First-principles data

Task: estimate the DFT-PBEsol result for CuSn (space group P6/mmm, #191).
Answer: V/N 18.8 Å³/atom
When CuSn (P63/mmc) is measured, the volume is 19.33 Å³/atom (diffraction).

Task: estimate the PET-OMAD-S (machine-learned potential) result for Sc5InN6 (space group P-3m1, #164).
Answer: V/N 11.4 Å³/atom